First-principles data

Task: estimate the TPSS result for monoclinic Li5O4Tl (No. 10).
Answer: cell volume per atom 9.9 Å³ per atom
As measured, Li5O4Tl (P42/nmc) has a volume of 10.34 Å³/atom (diffraction).